DFT results

At the HSE level, Mn2ZnAs2 (P42/nmc) shows a calculated bandgap energy of 1.3 eV. According to r2SCAN+rVV10, for the best-conducting or the mean polarisation, CaSbTe2 (P4/mmm) has a ħω_p of the lowest plasmon (most conductive polarisation or polarisation average) of 14.93 eV. According to HSE, NaBP2O7 (Aem2) has a calculated minimum direct band gap of 7.77 eV. According to r2SCAN+rVV10, Tl2SiF6 (Fm-3m) has a shear modulus of 7 GPa and an E of 18 GPa. In experiments on Na2Ti6O13 (C2/m), the formation enthalpy is -6320 kJ/mol (powder, 298.15 K, hydrofluoric acid solution calorimetry). According to r²SCAN, Na2Ti6O13 (C2/m) has an E_f of -3.2 eV/atom. According to GGA-PBEsol, AlGe3Si6 (Imm2) has a constant-volume pressure rise per kelvin at 300 K from DFT-PBEsol of 0.58 MPa/K. At the r²SCAN level, Pd4InPbBi2 (Cm) shows an E_f of -0.3 eV/atom. According to r2SCAN+rVV10, Pb2HgS2I2 (C2/m) has an E_f of -0.6 eV/atom.